Benchmark for NaMgF3 (Pnma)

Formation energy
- lab: -1702 kJ/mol, or -3.527 eV/atom (formation enthalpy, powder, 298 K, precipitation calorimetry)
- lab: -1716 kJ/mol, or -3.557 eV/atom (formation enthalpy, 298 K)
- calculated, HSE06+D3: -3.436 eV/atom
- calculated, HSE: -3.369 eV/atom
- calculated, LDA: -3.677 eV/atom
- calculated, OFR2: -3.212 eV/atom
- calculated, PBEsol+D3: -3.446 eV/atom
- calculated, PBE0: -3.38 eV/atom
- calculated, B3LYP: -3.546 eV/atom
- calculated, GGA-PBEsol: -3.238 eV/atom
- calculated, RPBE: -3.121 eV/atom
- calculated, GGA-PBE: -3.222 eV/atom
- calculated, r2SCANh: -3.547 eV/atom
- calculated, r²SCAN: -3.513 eV/atom
- calculated, vdW-DF-cx: -3.313 eV/atom
- calculated, BLYP: -3.39 eV/atom

Density
- lab: 3.03 g/cm³ (neighborite)
- lab: 3.058 g/cm³ (orthorhombic perovskite, 298 K)
- calculated, GGA-PBEsol: 3.079 g/cm³
- calculated, r²SCAN: 3.12 g/cm³
- calculated, r2SCAN0: 3.18 g/cm³
- calculated, GGA-PBE: 2.94 g/cm³
- calculated, r2SCAN+rVV10: 3.16 g/cm³